[r2SCAN+rVV10] LaLuAl2O6 in I-42m, -1% uniaxial strain along [110]: average electron effective mass = 0.70 m₀
[PBE] CdSb4Sn2Zn in I-4, No. 82, -2% [100] uniaxial strain: cell parameter along the c axis = 13.10 angstrom, ρ = 5.476 g/cm^3, ⟨d_NN⟩ = 2.748 angstrom, shortest Cd nearest-neighbour distance = 2.832 angstrom, longest Cd–X distance (X = first-shell neighbor) = 2.832 angstrom, avg. transverse strain ε_T = 0.708 %
[MACE-MPA-0 (machine-learned potential)] CoFe7 in Immm, No. 71, +1% (001) biaxial strain, out-of-plane dimension fixed: elastic strain energy = 3.738 meV/atom, mean biaxial stress (tension positive) = 4.958 GPa
[GW (G₀W₀@LDA)] zinc-blende SZn in F-43m, No. 216, ε_biax = +1% in the (001) plane: calculated lowest direct bandgap = 3.298 eV [expt.: unstrained SZn (zincblende, F-43m): band gap 3.68 eV (300 K)]
[rev-vdW-DF2] AsClF4Sn4 in Cm, No. 8: shortest As nearest-neighbour distance = 2.684 angstrom, longest As–X distance (X = first-shell neighbor) = 2.810 angstrom
[MACE-MPA-0 (machine-learned potential)] Ir2NbO8Ru in Cmm2, No. 35, +1.6% [001] uniaxial strain: elastic strain energy = 1.691 meV/atom, longitudinal stress in uniaxial tension (+) or compression (−) = 3.108 GPa
[PBE] Ag3Al4La2Pd3 in Amm2, No. 38: atomic volume = 20 Å³ per atom
[PBEsol] MoNbO8Ti2 in C2/m, No. 12: average DOS within approximately ±0.4 eV of the Fermi level = 0.439 states/eV per atom, spin polarization around the Fermi energy = 21.40 %, largest atomic spin magnetic moment = 1.106 μ_B
[PBEsol] BiIn in F-43m, No. 216: isotropic shear modulus μ (Hill approximation) = 13.98 GPa, polycrystalline Young's modulus (Hill) = 37.10 GPa
[PBE] KMo2O4 in Fd-3m (remark: not the ground state; doubtful: it includes the strain energy of another functional's geometry): ΔE_f = -1.5 eV/atom
[BLYP] t-O2Zr, ε_biax = -1.2% in the (110) plane (remark: doubtful): directionally averaged hole effective mass (harmonic mean) = 1.537 m₀
[PBEsol] TiCoBi in F-43m (remark: without LO-TO splitting): highest Γ-point phonon frequency = 244 cm-1
[GLLB-SC] AlGa2N3 in Cmc2_1, No. 36: directionally averaged hole effective mass (harmonic mean) = 0.569 m₀
[PBEsol] MnP-type GePt: ρ = 13.74 g/cm^3, ⟨d_NN⟩ = 2.485 angstrom, length of lattice vector a = 5.738 angstrom, unit-cell parameter b = 3.707 angstrom, cell parameter along the c axis = 6.084 angstrom, avg. NN distance at the Pt site (10 neighbors) = 2.735 angstrom [expt.: a = 5.732, b = 3.701, c = 6.088 Å (diffraction, on the paper's own axes)]
[PBEsol] AgLaO3 in R-3c, No. 167, initial space group R-3c: atomic volume = 13 Å³ per atom
[PBE] GaIn3P4 in P-43m, No. 215 (remark: without LO-TO splitting): highest Γ-point phonon frequency = 317 cm-1
[PBE] H2KNaS2 in Pm, No. 6: directionally averaged hole effective mass (harmonic mean) = 1.047 m₀
[PBEsol] CaO4S in Pmn2_1, No. 31: isotropic shear modulus μ (Hill approximation) = 25.62 GPa, polycrystalline Young's modulus (Hill) = 65.99 GPa [expt.: CaO4S (anhydrite, Cmcm): shear modulus 34 GPa, Young's modulus 87 GPa]
[PET-OMat-S (machine-learned potential)] CoGaNb2S2 in Pm, No. 6: bulk modulus B_0 = 136 GPa
[PET-OMAD-S (machine-learned potential)] ScInN2 in I41/amd: elastic tensor component C44 = 130.9 GPa, Poisson's ratio ν_H in the Hill approximation = 0.247, longitudinal wave velocity of the polycrystalline aggregate = 7.032 km s⁻¹, aggregate shear-wave velocity V_S = 4.074 km s⁻¹, Debye temperature from elastic constants = 589.6 K
[r2SCAN+rVV10] Ag2BiIPb in P3m1, No. 156: calculated lowest direct bandgap = 0.716 eV
[GFN1-xTB (tight binding)] CuAu-ordered GaInP2, -0.75% [110] uniaxial strain: elastic strain energy = 0.256 meV/atom, longitudinal stress in uniaxial tension (+) or compression (−) = -0.451 GPa
[r²SCAN] Hg2STe in P-4m2, No. 115: atomic volume = 31 Å³ per atom
[PBEsol] KSrCO3F in P-6m2, +2% biaxial strain in the (0001) plane (remark: doubtful): directionally averaged hole effective mass (harmonic mean) = 1.855 m₀
[PET-OMat-S (machine-learned potential)] NbTi3O8 in Immm: bulk modulus B_0 = 208 GPa
[PBE0] 2H-PbI2 in P-3m1, -0.75% biaxial strain in the (0001) plane: calculated lowest direct bandgap = 3.511 eV [expt.: unstrained PbI2 (hexagonal, P-3m1): band gap 2.32 eV (298 K)]
[LDA] AlFe2Mn in R-3m, No. 166, +2% (11-20) biaxial strain, out-of-plane dimension fixed: largest atomic spin magnetic moment = 2.049 μ_B, elastic strain energy = 14.95 meV/atom, mean biaxial stress (tension positive) = 10.78 GPa
[SCAN] h-BN in P63/mmc, -1.6% uniaxial strain along [1-100] (remark: doubtful): directionally averaged hole effective mass (harmonic mean) = 1.186 m₀
[PBE] AsIn2P in P-4m2, No. 115 (remark: doubtful): isotropic shear modulus μ (Hill approximation) = 25.18 GPa, polycrystalline Young's modulus (Hill) = 65.33 GPa, elastic tensor component C11 = 91.59 GPa, elastic tensor component C12 = 28.00 GPa, elastic tensor component C13 = 41.78 GPa, elastic tensor component C33 = 76.42 GPa
[PBEsol] SnWO5 in I4mm (remark: without LO-TO splitting): highest Γ-point phonon frequency = 1015 cm-1
[PET-OMat-S (machine-learned potential)] MoSi4Ti3 in Pmmm, No. 47, ε_biax = -1.5% in the (010) plane: atomic volume = 14 Å³ per atom
[PBEsol] L12 GeNi3: lowest Γ-point phonon frequency excluding acoustic modes (imaginary reported as negative) = 172.8 cm-1